## RbCoSeCl6 in P1
r2SCAN+U+rVV10 results
volume per atom: 28.1 Å^3/atom

## K2BaThS4 in No. 10
r2SCAN+rVV10 results
volume per atom: 30.0 Å^3/atom

## PrCoGe3 in No. 107
r2SCAN results
volume per atom: 18.3 Å^3/atom

## HfPd6In5 in Cmmm
r2SCAN results
volume per atom: 17.5 Å^3/atom

## AuPF6 in No. 225
r2SCAN results
volume per atom: 17.6 Å^3/atom

## Au5In in No. 155
r2SCAN results
volume per atom: 18.1 Å^3/atom

## C8H8N2OS in P-1
r2SCAN+rVV10 results
volume per atom: 9.3 Å^3/atom
measured: volume = 9.84 Å³/atom (296 K, diffraction)

## Mn3Fe(PO4)6 in No. 146
r2SCAN+U results
volume per atom: 12.0 Å^3/atom